Computed values

| compound | space group | system | functional | remark | ionisation energy [eV] | experiment |
|---|---|---|---|---|---|---|
| BaAuBiSe3 (010) surface | P21/m, no. 11 | 6.4 Å film | DFT-PBEsol | doubtful: the cells may differ in a second way, such as a distortion that only some of them made, so their differences needn't come from the stated change | 4.38 | - |
| rutile (TiO2) | - | (110) facet, 13.0 Å film | DFT (LDA) | - | 7.68 | ionisation energy 8.2 eV ((110) face) |
| UB2O6 | - | neutral V_O (next to 1 U) in a sheet, 27-atom cell | DFT-PBEsol | doubtful | 5.31 | - |
| CsRbLa2O4 (11-20) surface | P-6m2, no. 187 | 3.7 Å film | DFT-HSE06 | - | 3.76 | - |
| In3P2As (10-10) surface | P63mc, no. 186 | 3.6 Å film | HSEsol | - | 5.63 | - |
| KHSe3 (001) surface | P-1, no. 2 | 18.9 Å film | DFT-PBEsol | - | 4.84 | - |
| Ca2MoO5 | C2 | (100) surface, 4.3 Å film | LAK | - | 5.04 | - |
| TiSnSe4 | P2/c | sheet, 2 layers | r²SCAN+D3(BJ) | - | 6.07 | - |
| Ag2HfCl6 | - | sheet | r²SCAN+rVV10 | - | 7.12 | - |
| SrNiO3 (10-10) surface | P63mc, no. 186 | 4.6 Å film | LDA+U | - | 4.20 | - |
| Cd4ZnO5 | R3m | (11-20) surface, 5.2 Å film | DFT-PBEsol | - | 5.63 | - |
| YAl3O6 | - | (100) film, about 10 Å thick (on the ordered crystal's own axes) | DFT-r2SCAN | - | 5.30 | - |